First-principles data

Q: What does PBEsol give for rock-salt ZrN (Fm-3m, no. 225) (uniaxial strain ∥ [001]: +2.4%, transverse dimensions constant)?
A: The density of states within about 0.2 eV of the Fermi energy is 0.336 states/eV per atom, the ⟨vF⟩ is 9.970 10⁵ m/s, the orientationally averaged unscreened plasma frequency is 8.764 eV, the ωp (basal plane) is 8.844 eV, the ħω_p,c is 8.601 eV and the bulk resistivity × MFP, directional mean is 6.681 10⁻¹⁶ Ω m².
In the lab, ZrN (Fm-3m) shows a plasma energy of 8.08 eV (film, Drude-Lorentz fit to a published dielectric function) and a plasma energy of 8.07 eV (film, 295 K, Drude-Lorentz fit to published optical spectra).

Task: estimate the r²SCAN result for Au3Cu (Pm-3m) (+1.2% shear strain between [110] and [001]) (remark: doubtful: the k-mesh, or the interpolation on it, may be too coarse).
Answer: density of states within about 0.2 eV of the Fermi energy 0.314 states/eV per atom and ⟨vF⟩ 9.049 10⁵ m/s

Task: estimate the MS-PBEl result for Ta2NbSi2 (P4/mbm, no. 127).
Answer: density of states within about 0.2 eV of the Fermi energy 0.587 states/eV per atom

Task: estimate the HSE12 result for Pd2Au (I4/mmm, no. 139).
Answer: density of states within about 0.2 eV of the Fermi energy 0.458 states/eV per atom and ⟨vF⟩ 7.181 10⁵ m/s

Q: What does r²SCAN give for MnPd2PtO6 (Cmmm)?
A: The density of states within about 0.2 eV of the Fermi energy is 0.369 states/eV per atom, the spin polarization ratio near the Fermi energy is -5.77 % and the largest local magnetic moment (spin contribution) is 4.145 μB.

Q: What does LDA give for In4PSb3 (R3m) (-4.5% biaxial strain in the (0001) plane, other dimensions held)?
A: The density of states within about 0.2 eV of the Fermi energy is 0.042 states/eV per atom, the energy relative to the unstrained structure is 52.99 meV per atom and the average in-plane stress (tensile positive) is -6.639 GPa.

Q: What does MS1 give for Na4In2PSb (Amm2, no. 38)?
A: The density of states within about 0.2 eV of the Fermi energy is 0.502 states/eV per atom.

Task: estimate the AM05 result for Ti2GaN (R-3m, no. 166).
Answer: density of states within about 0.2 eV of the Fermi energy 0.418 states/eV per atom and ⟨vF⟩ 3.361 10⁵ m/s

Task: estimate the vdW-DF-cx result for Ti4IrZn3 (P4/mmm).
Answer: density of states within about 0.2 eV of the Fermi energy 0.845 states/eV per atom

Task: estimate the r2SCAN+SOC result for MgAuZn2Se4 (I-42m, no. 121) (under biaxial strain of -1.2% in the (001) plane).
Answer: density of states within about 0.2 eV of the Fermi energy 0.566 states/eV per atom, energy relative to the unstrained structure 1.112 meV per atom and average in-plane stress (tensile positive) -0.638 GPa

Task: estimate the r²SCAN result for NbCu2 (Immm) (on the lattice of NbNi2).
Answer: density of states within about 0.2 eV of the Fermi energy 0.606 states/eV per atom and ⟨vF⟩ 3.829 10⁵ m/s

Q: What does optB88-vdW give for Hf2GaC (P6_3/mmc, no. 194)?
A: The density of states within about 0.2 eV of the Fermi energy is 0.293 states/eV per atom.

Q: What does HISS give for Mo3Ni (Pm-3n, no. 223) (cell parameters taken from Ta3Ni) (remark: doubtful: the cells may be in different spin or electronic states, so their differences needn't come from the stated change)?
A: The density of states within about 0.2 eV of the Fermi energy is 0.757 states/eV per atom.

Task: estimate the LDA result for BaAs3 (C2/m, no. 12).
Answer: density of states within about 0.2 eV of the Fermi energy 0.126 states/eV per atom

Q: What does SCAN give for ZrNi2Sn (P6_3/mmc, no. 194) (cell parameters taken from ZrNi2Al)?
A: The density of states within about 0.2 eV of the Fermi energy is 0.675 states/eV per atom.

Task: estimate the HSE06 result for VRuCoSi3 (R3m).
Answer: density of states within about 0.2 eV of the Fermi energy 0.382 states/eV per atom

Task: estimate the r2SCAN+rVV10 result for Zr2WSi6 (C222, no. 21).
Answer: density of states within about 0.2 eV of the Fermi energy 0.225 states/eV per atom

Task: estimate the AM05 result for Ta2Nb2AsP3 (Pmm2, no. 25).
Answer: density of states within about 0.2 eV of the Fermi energy 0.119 states/eV per atom

Task: estimate the LDA result for MoSbBi (I4/mmm, no. 139).
Answer: density of states within about 0.2 eV of the Fermi energy 0.556 states/eV per atom

Q: What does r2SCAN+SOC give for SrZrAg2 (P4/mmm, no. 123)?
A: The density of states within about 0.2 eV of the Fermi energy is 1.006 states/eV per atom and the ⟨vF⟩ is 2.852 10⁵ m/s.

Task: estimate the HSE06 result for HfTi2IrAu2Al3 (Amm2, no. 38).
Answer: density of states within about 0.2 eV of the Fermi energy 0.437 states/eV per atom

Q: What does WC give for BaScPd2Ga2 (P-3m1)?
A: The density of states within about 0.2 eV of the Fermi energy is 0.761 states/eV per atom.

Task: estimate the LDA result for NbMoRuC (P-6m2, no. 187).
Answer: density of states within about 0.2 eV of the Fermi energy 0.590 states/eV per atom

Q: What does HSE06 give for BaPtZnIn (R3m, no. 160) (+1.5% axial strain in the [0001] direction)?
A: The density of states within about 0.2 eV of the Fermi energy is 0.432 states/eV per atom and the ⟨vF⟩ is 5.398 10⁵ m/s.

Q: What does PBEsol give for RhZr2 (I4/mcm, no. 140)?
A: The density of states within about 0.2 eV of the Fermi energy is 1.363 states/eV per atom.

Q: What does r2SCAN+SOC give for YTaN2 (P6_3/mmc, no. 194)?
A: The density of states within about 0.2 eV of the Fermi energy is 0.023 states/eV per atom.

Q: What does optB86b-vdW give for La2ScSn2 (Immm, no. 71) (cell parameters taken from La2ScGe2)?
A: The density of states within about 0.2 eV of the Fermi energy is 0.959 states/eV per atom.

Task: estimate the r²SCAN result for HfMoSi2C4 (P3m1) (+2% biaxial strain in the (0001) plane, other dimensions held) (remark: doubtful: the average over energy may be far from the value at the Fermi level itself, and can even change the other way).
Answer: density of states within about 0.2 eV of the Fermi energy 0.325 states/eV per atom

Q: What does PBEsol give for Ru2AlNi (Pmm2, no. 25)?
A: The density of states within about 0.2 eV of the Fermi energy is 0.653 states/eV per atom, the ⟨vF⟩ is 3.313 10⁵ m/s, the G_VRH is 103.2 GPa, the polycrystalline Young's modulus (Hill) is 270.7 GPa, the orientationally averaged unscreened plasma frequency is 4.333 eV and the bulk resistivity × MFP, directional mean is 11.01 10⁻¹⁶ Ω m².

Q: What does PBEsol give for WSi2C3 (Imm2, no. 44) (+1.5% axial strain in the [001] direction)?
A: The density of states within about 0.2 eV of the Fermi energy is 0.474 states/eV per atom, the energy relative to the unstrained structure is 1.753 meV per atom and the uniaxial stress σ (positive in tension) is 3.467 GPa.

Task: estimate the MS2 result for Cd3GeN (Pm-3m).
Answer: density of states within about 0.2 eV of the Fermi energy 0.469 states/eV per atom

Q: What does HSE06 give for WRh (P4/nmm, no. 129) (cell parameters taken from WAg)?
A: The density of states within about 0.2 eV of the Fermi energy is 0.666 states/eV per atom.